Calculated properties

Compound; Space group; System; Theory; Remark; Result; expt.
Cd3S2Se; Imm2, orthorhombic; (010) face, 18.8 Å thick layer; HSE06@PBE; -; theoretical Eg (direct) 1.922 eV; -
SnPbSi4Ge6; P1, triclinic; -; PET-OMat-S (machine-learned potential); -; B0 57 GPa; -
β-Y2Si2O7; C2/m; (110) surface, 5.4 Å film; LDA; -; theoretical Eg (direct) 3.699 eV; -
PtSeTe; P-3m1; (10-10) surface, 13.6 Å film; PBEsol; -; work function Φ 5.05 eV; -
MnSb; P6_3/mmc, hexagonal; nickel on the manganese site (Ni_Mn), on 1 of 16 sublattice sites; PBEsol; -; "density of states N(E) averaged over approximately EF ± 0.4 eV 0.815 states/eV per atom; electron spin polarization in an energy window around EF -29.82 %; total spin moment ms of the cell 40.9 μB; largest atomic spin magnetic moment 2.824 μB"; -
CdZnSSe; R3m, rhombohedral; -; PBE0@PBE; -; "theoretical width of the largest electronic gap close to EF 2.967 eV; theoretical ε(lowest unoccupied) − ε(highest occupied) 2.967 eV"; Cd0.5Zn0.5S0.5Se0.5 (wurtzite, P63mc): band gap = 2.45 eV (film, 300 K, optical transmission)
K5Cl3Br2; Immm; -; PBEsol; -; "Hill shear modulus 9.38 GPa; Young's modulus (Voigt–Reuss–Hill average) 23.94 GPa"; -
ZnCdCu2F8; I422, tetragonal; -; PBE; -; magnetic moment 0.17 μB/atom; -
TaWS4; Cm; sheet, 2 layers; LDA; -; density of states N(E) averaged over approximately EF ± 0.2 eV 0.454 states/eV per atom; -
YSc4N5; C2/m, monoclinic; (100) face, 14.1 Å thick layer; HSE06; -; theoretical E_gap 1.20 eV; -
CrFeNiCu; P4mm, tetragonal; (110) face, 6.9 Å thick layer; PBEsol; doubtful; density of states N(E) averaged over approximately EF ± 0.2 eV 1.062 states/eV per atom; -
Mg2SiGeO6; R3, rhombohedral; -; rigid-ion Morse (force field); -; mean atomic volume 9.6 A^3/atom; -
thortveitite (Sc2Si2O7); C2/m, monoclinic; (110) face, 15.2 Å thick layer; HSE06; -; valence band maximum below the vacuum level 8.38 eV; -
ordered CsCl0.5Br0.5; R-3m, rhombohedral; -; HSE06@PBE; -; theoretical E_gap 5.55 eV; -
AlInN2; P4/mmm; (110) surface, 4.4 Å film; MACE-MPA-0 (machine-learned potential); -; E_surf 0.60 J m⁻²; -
MgZnCdO3; Cm, monoclinic; -; PBE; -; "calculated density 5.049 g/cm³; ⟨dNN⟩ 2.028 angstrom; unit-cell parameter a 12.47 angstrom; unit cell dimension b 3.401 angstrom; c lattice constant 7.995 angstrom; lattice parameter β (conventional cell) 103.9 °"; -
ReSTe; R3m, rhombohedral; sheet, thickness of 2 layers; PBE+D3(BJ); -; "⟨dNN⟩ 2.506 angstrom; thickness between the outermost atoms 10.31 angstrom; average spacing between neighboring layers 6.755 angstrom"; -
TiSnSe4; C2/m; -; LDA; -; lowest Γ-point phonon frequency excluding acoustic modes (imaginary reported as negative) 46.25 1/cm; -
VNbO4; P-42_1m, tetragonal; (100) face, 4.7 Å thick layer; PBEsol; -; "density of states N(E) averaged over approximately EF ± 0.2 eV 0.470 states/eV per atom; electron spin polarization in an energy window around EF 97.60 %; largest atomic spin magnetic moment 1.286 μB"; -
ordered Hf0.5Zr0.5N; Pmma, orthorhombic; lead on the hafnium site (Pb_Hf), 25% Pb-doped; LAK; -; density of states N(E) averaged over approximately EF ± 0.4 eV 0.283 states/eV per atom; -
ordered Mg0.5Zn0.5O; R3m, rhombohedral; -; HSEsol; -; theoretical Eg (direct) 3.172 eV; Mg0.5Zn0.5O (alloy, P63mc): band gap = 4.5 eV (film)
TiCoGe; P-62m, hexagonal; -; PBE; -; mean atomic volume 13.8 A^3/atom; -
MoNbS2Se2; P-6m2, hexagonal; bismuth on the selenium site (Bi_Se), on 1 of 8 sublattice sites; GFN1-xTB (tight binding); -; density of states N(E) averaged over approximately EF ± 0.4 eV 0.572 states/eV per atom; -
SiO2; P-1, triclinic; neutral oxygen self-interstitial (O_i), 36-atom supercell, O-rich conditions; LDA; doubtful: it includes the strain energy of another functional's geometry; formation energy 1.63 eV; -
ScPO4; I-4; -; PBEsol; -; theoretical E_gap 5.11 eV; ScPO4 (I41/amd): optical gap = 7.5 eV (powder, exciton peak in VUV luminescence excitation spectrum)
2H-SiC; -; (10-10) face, slab thickness 8.0 Å, H-passivated; HSE06; -; valence band maximum below the vacuum level 5.60 eV; -
NaLaTe2; R-3m, rhombohedral; (10-10) face, 5.3 Å thick layer; PET-OMat-S+D3(BJ) (machine-learned potential); -; E_surf 0.66 J m⁻²; -
B1 PbSe; -; -; PBE; -; unit-cell parameter a 6.212 angstrom; a = 6.14 Å (cubic)
MoNbO4; P-42_1m, tetragonal; -; CHGNet 0.3.0 (machine-learned potential); doubtful: it relaxed to a cell whose proportions differ from the given one's by over 8%; "Hill shear modulus 42.87 GPa; Young's modulus (Voigt–Reuss–Hill average) 118.7 GPa; elastic constant C11 190.2 GPa; elastic constant C12 160.0 GPa; elastic constant C13 149.6 GPa; elastic constant C33 258.8 GPa"; -
ZnAlInSe4; I-4, tetragonal; -; PBE; -; ΔHf -0.72 eV per atom; -
tetragonal scheelite BiVO4; I4_1/a, tetragonal; -; PBEsol; -; ΔHf -2.05 eV per atom; -
rock-salt NbC; -; (001) face, 4.5 Å thick layer; PBEsol; -; work function Φ 3.23 eV; NbC (Fm-3m): work function = 4.1 eV